* Ir6Mg2B [Fm-3m], (1 1 1)-oriented surface: r2SCAN workfunction 4.92 eV
* NbN (niobium(III) nitride) [Fm-3m]: r2SCAN modulus of rigidity 134 GPa, elastic modulus 353 GPa [measured: shear modulus 165 GPa (Voigt average of elastic constants measured by neutron scattering), Young's modulus 360 GPa (cubic, 298 K)]